Formula, Space group, System, experiment, Functional, Remark, Result
hexagonal LiO, P63/mmc, +1.6% biaxial strain in the (0001) plane, unstrained LiO (P63/mmc): volume 8.37 Å³/atom (diffraction), DFT-LDA, -, atomic volume 8 Å3/atom
tetragonal AgCuScY, "P4mm, tetragonal", -, -, HSE06 hybrid DFT, -, calculated band-gap energy 0.0 eV
tetragonal TiCaLi2O4, "I-42m, tetragonal", -, -, BEEF-vdW, -, compression modulus 72 GPa
rhombohedral VB2, "R-3m, rhombohedral", +1.6% uniaxial strain parallel to [0001], -, r2SCAN meta-GGA, -, mean transverse strain ε_trans -0.289 %
SnNb2O6, C2/c, -1.5% biaxial strain in the (001) plane, "unstrained SnNb2O6 (C2/c): optical gap 2.3 eV (powder, diffuse reflectance)", DD-PBE0, -, calculated band-gap energy 2.6 eV
tetragonal Al4Nb2Y, "I4/mmm, tetragonal", -, -, DFT-LDA, -, E_f -0.4 eV atom⁻¹
monoclinic TaGaCaO5, "C2/c, monoclinic", -, -, r2SCAN meta-GGA, -, low-frequency dielectric constant 30
rhombohedral ordered Ge0.625Si0.375, "R3m, rhombohedral", +1.2% uniaxial strain parallel to [11-20], -, HSEsol, -, lowest zone-center optical phonon frequency (negative if imaginary) 62.34 cm-1
monoclinic InAgTe2O8, "C2/m, monoclinic", +1.5% equibiaxial strain in (001), -, r2SCAN+SOC, -, E(ε) − E(0) 1.538 meV atom⁻¹; half-trace of the in-plane stress tensor (compression negative) 1.033 GPa
Na2Ga2Se3Te, C2, -, -, GGA-PBEsol, -, compression modulus 27 GPa
orthorhombic AuRb2Cl, "Cmcm, orthorhombic", +1.2% uniaxial strain parallel to [010], -, GGA-PBEsol, -, lowest zone-center optical phonon frequency (negative if imaginary) 23.62 cm-1
orthorhombic CoCaOS, "Cmc21, orthorhombic", -, -, r2SCAN meta-GGA, -, atomic volume 17 Å3/atom
PdIn, Pm-3m, -, -, SOGGA, -, atomic volume 17 Å3/atom
Cs2SrPbCl6, Fm-3m, -, -, DFT-LDA, -, E_f -2.1 eV atom⁻¹
monoclinic TeS2, "C2, monoclinic", -, -, r2SCAN+D3(BJ), doubtful: it relaxed to a cell whose proportions differ from the given one's by over 8%, lowest zone-center optical phonon frequency (negative if imaginary) 127.9 cm-1
trigonal GaInScN3, "P3m1, trigonal", -, -, GGA-PBEsol, -, low-frequency dielectric constant 48
rhombohedral YK2RbI6, "R-3, rhombohedral", -, -, r2SCAN meta-GGA, -, atomic volume 50 Å3/atom
Ca2Pd3In, R-3m, -, -, GGA-PBEsol, -, E_f -0.7 eV atom⁻¹
tetragonal Zn2Hg5S7, "I-4m2, tetragonal", -, -, r2SCAN meta-GGA, -, hole effective mass (harmonic mean over directions) 0.133 m_0
trigonal Te, "P3121, trigonal", sheared by +1.5% between the [0001] and [1-100] axes, "unstrained Te (P3121): highest zone-centre phonon 141.2 cm⁻¹ (powder, Raman)", DFT-LDA, doubtful: it relaxed to a cell whose proportions differ from the given one's by over 8%; without LO-TO splitting, ω_max(Γ) 126 cm-1
cubic AuPdNb6, "Pm-3, cubic", -, -, DFT-LDA, -, E_f -0.2 eV atom⁻¹
monoclinic GaRhBr6, "C2, monoclinic", -, -, HSE06+D3, -, atomic volume 28 Å3/atom
orthorhombic Pd5Mg, "Cmmm, orthorhombic", +1.2% equibiaxial strain in (001), -, HSE06 hybrid DFT, -, atomic volume 15 Å3/atom
trigonal Al2W3Ti3C4, "P-3m1, trigonal", -, -, r2SCAN+SOC, -, atomic volume 12 Å3/atom